r2SCAN run on VRuBe2 in I4/mmm finished: site magnetic moment (max.) = 1.34 μ_B, saturation magnetic polarisation Js = 0.00 T, abs(P(EF)) = 0.00 %, FM stabilisation energy against the most favourable competing order = -125.1 meV per magnetic atom
r2SCAN run on Co2MnGe in Imm2 finished: site magnetic moment (max.) = 3.42 μ_B, saturation magnetic polarisation Js = 1.57 T, abs(P(EF)) = 28 %, FM stabilisation energy against the most favourable competing order = 36 meV per magnetic atom; vs measured: Co2MnGe (L21, Fm-3m): saturation magnetisation 1.259 T; Co2MnGe (Fm-3m): ordered moment 3.25 μB (for Mn, XMCD)
HSE06 run on BaAgMnAlS4 in I-4 finished: site magnetic moment (max.) = 4.34 μ_B, saturation magnetic polarisation Js = 0.00 T, FM stabilisation energy against the most favourable competing order = -8 meV per magnetic atom
r2SCAN+rVV10 run on Na17BaMg18RhBi17 in Cm (remark: the magnetic order is undecided) finished: site magnetic moment (max.) = 0.06 μ_B, saturation magnetic polarisation Js = 0.01 T, abs(P(EF)) = 93 %
r2SCAN+U run on TlAl7Cr7SnSb8O48 in P1 (remark: the magnetic order is undecided) finished: site magnetic moment (max.) = 1.78 μ_B, saturation magnetic polarisation Js = 0.22 T, FM stabilisation energy against the most favourable competing order = 0.0 meV per magnetic atom
r2SCAN run on Mn11RhSe12 in C2/m finished: site magnetic moment (max.) = 4.31 μ_B, saturation magnetic polarisation Js = 0.10 T, FM stabilisation energy against the most favourable competing order = -162 meV per magnetic atom
r2SCAN run on W3MnIr4 in P2/m finished: site magnetic moment (max.) = 3.52 μ_B, saturation magnetic polarisation Js = 0.00 T, abs(P(EF)) = 0.00 %, FM stabilisation energy against the most favourable competing order = -222 meV per magnetic atom
r2SCAN run on Co3Ge2As in Pnma finished: site magnetic moment (max.) = 0.84 μ_B, saturation magnetic polarisation Js = 0.06 T, abs(P(EF)) = 7 %